Q: What does PBEsol give for SiGe [P$\bar{3}$m1] (-4.5% axial strain along [0001] at fixed cross-section) (remark: without LO-TO splitting)?
A: The highest zone-center phonon frequency is 509 cm-1.
Measurements on Si0.5Ge0.5 (diamond-type random alloy, Fd-3m) find a highest zone-centre phonon of 490 cm⁻¹ (film, 300 K, Raman scattering).

Q: What does GFN1-xTB (tight binding) give for W$_{7}$Al [Cmmm] (remark: without LO-TO splitting)?
A: The highest zone-center phonon frequency is 279 cm-1.

Task: estimate the SevenNet-0 (machine-learned potential) result for CaF2-type cobalt disilicide (-1% strain applied along the [111] axis) (remark: without LO-TO splitting).
Answer: highest zone-center phonon frequency 321 cm-1

Task: estimate the PBEsol result for Mo$_{2}$W [P$\bar{3}$m1] (+2.4% axial strain along [0001] at fixed cross-section) (remark: without LO-TO splitting).
Answer: highest zone-center phonon frequency 233 cm-1